Within r2SCAN, Mn₂CoPt₂Pd₃ in #38 (external pressure of 5 GPa) is found to have a density of states within about 0.2 eV of the Fermi level of 0.478 states/eV per atom, a spin polarisation near the Fermi level of -16.83 % and a largest spin moment on one atom of 3.924 μB. Within PET-OMat-S (machine-learned potential), Y₂CoNi₄Si₃ in #115 is found to have a shear modulus (Hill average) of 51.59 GPa, a Young's modulus (Hill average) of 137.4 GPa, an elastic constant C11 of 197.8 GPa, an elastic constant C12 of 78.42 GPa, an elastic constant C13 of 121.3 GPa and an elastic constant C33 of 193.1 GPa. Zr₂WGe₆ in #21 was studied in LDA, where its formation energy equals -0.43 eV per atom. AlB2-type CrB2 in P6/mmm was studied in HSE06, where its formation energy equals -0.27 eV per atom. When it is measured, the formation enthalpy is -130 kJ/mol (298 K). 1T-tantalum disulfide was studied in r²SCAN+D3(BJ), where its volume equals 19.3 Å³ per atom. Measurements on TaS2 (Fmm2) find a volume of 35.06 Å³/atom (diffraction). WCo4Au4 in Cm was studied in r2SCAN, where its density of states within about 0.2 eV of the Fermi level equals 0.663 states/eV per atom, its spin polarisation near the Fermi level equals -2.31 % and its largest spin moment on one atom equals 2.043 μB. MgTiCdGa in #47 was studied in HSE12s, where its density of states within about 0.2 eV of the Fermi level equals 0.324 states/eV per atom and its mean Fermi velocity equals 6.440 10⁵ m/s. Within PBEsol, Zr2AgNi3In2 in P-4m2 (+3% uniaxial strain along [001]) is found to have a volume of 16.1 Å³ per atom. Within r2SCAN, Hf₃Ga₃Al₂ in #47 is found to have a bulk modulus of 113 GPa. Within PBEsol+D3(BJ), ordered In₀.₇₅Al₀.₂₅P₀.₅Sb₀.₅ in #38 (remark: doubtful: it includes the strain energy of another functional's geometry) is found to have an energy relative to the Cmm2 order of 5.520 meV/atom. FePb₂C₆N₆ in #147 was studied in PBEsol+DMFT, where its computed band gap equals 3.76 eV. Y₂Pt₂In in #127 (+3% (001) biaxial strain) was studied in HSE06 (remark: doubtful), where its density of states within about 0.2 eV of the Fermi level equals 0.385 states/eV per atom. rock-salt gallium arsenide in #225 was studied in SCAN, where its density of states within about 0.2 eV of the Fermi level equals 0.520 states/eV per atom and its mean Fermi velocity equals 9.719 10⁵ m/s. TaCo4Ge5 in P4/mmm was studied in r²SCAN+SOC, where its net magnetic moment equals 0.35 μB per atom. Within PET-OMat-S (machine-learned potential), In₂SnF₆ in #12 is found to have a volume of 20.1 Å³ per atom. C₁₂H₄F₄Cl₂Se₂ in #2 was studied in r²SCAN+D3(BJ) (remark: doubtful), where its mean electron effective mass equals 5.32 electron masses.